Q: What does PET-OMat-S (machine-learned potential) give for Ni2LiNaO4 (C2/m, monoclinic) (-2% biaxial strain in the (001) plane)?
A: The atomic volume is 9.2 Å³ per atom.

Task: estimate the revPBE result for ordered Ta0.25Nb0.75 (Fm-3m, cubic) (on the lattice of TaW3).
Answer: D(E) averaged from about 0.2 eV below to about 0.2 eV above EF 1.334 states/eV per atom and average electron speed at the Fermi level 5.620 10⁵ m/s

Q: What does MACE-MPA-0 (machine-learned potential) give for wurtzite CdS (+2% biaxial strain in the (0001) plane)?
A: The atomic volume is 26.9 Å³ per atom.
Experimentally, unstrained CdS (P63mc) has a volume of 25.12 Å³/atom (diffraction).

Q: What does PBE give for BiSnMn (Fmmm, orthorhombic) (-2.25% biaxial strain in the (010) plane, other dimensions held)?
A: The D(E) averaged from about 0.2 eV below to about 0.2 eV above EF is 0.603 states/eV per atom, the spin polarization ratio near the Fermi energy is -10.98 %, the largest local spin magnetic moment μ_spin is 3.061 μB and the half-trace of the in-plane stress tensor (compression negative) is -3.323 GPa.

Task: estimate the GW (G0W0@PBE) result for GeSi5 (P31m, trigonal).
Answer: calculated energy band gap 0.88 eV

Task: estimate the PBEsol result for B2PN (P-4m2) (-1.6% biaxial strain in the (001) plane).
Answer: atomic volume 8.4 Å³ per atom

Task: estimate the BLYP result for NaHMn2O5 (Cm) (remark: not the ground state; doubtful: it includes the strain energy of another functional's geometry).
Answer: enthalpy of formation -1.74 eV/atom

Task: estimate the r2SCAN result for HfZrTi2Ge4Si4 (C222) (-0.75% uniaxial strain along [010]).
Answer: longest Ti–neighbour distance in the first coordination sphere 2.961 Å and mean transverse strain ε_trans 0.159 %